Formula; Symmetry; Theory; Result; measured
CsCoCl3; P63/mmc; r²SCAN+U+rVV10; "largest atomic moment 2.67 μB; magnetisation 0.00 T; lead of parallel spins over the best other order -8 meV per magnetic atom"; ordered moment = 3.11 μB (for Co, extrapolated to 0 K, by neutron diffraction, on a single crystal)
NaAg2; Fd-3m; r²SCAN; "shear modulus 22 GPa; Young's modulus 59 GPa"; -